Computed values

Crystal, Space group, experimental value, Functional, Volume [Å³/atom]
NO3Br, P21/m, -, rev-vdW-DF2, 18.0
YIn₂S₄, No. 74, -, r²SCAN+rVV10, 24.8
YAlN₂, No. 152, -, r2SCAN, 13.1
Al₇O₃(PO₄)₅, No. 1, -, r2SCAN, 13.5
AlHF₂, No. 15, -, r2SCAN, 10.2
ordered Cu₁₀Ge₁.₅Si₁.₅, No. 160, -, r2SCAN, 12.1
chalcopyrite LiInTe₂, -, -, HSE06, 33.1
V₃SbO₁₀, No. 1, -, r2SCAN, 10.6
Rh₂B, No. 194, -, r2SCAN, 11.5
In₅Ta₅O₄(CN₂)F₂₀, No. 8, -, HSE06, 21.2
LiAuSb, F-43m, -, r2SCAN, 21.6
pyrochlore Y₂Ti₂O₇, No. 227, "volume = 11.70 Å³/atom (293 K, diffraction)", r2SCAN, 11.7
Ta₂CdC, No. 194, -, r2SCAN, 15.5
Si₁₆BC₁₄N, No. 111, -, r2SCAN, 10.4
Ba₃Bi₄O₁₂, No. 229, -, r2SCAN, 16.5
Cs₃Bi₂V₃O₁₂, No. 15, -, r2SCAN, 18.0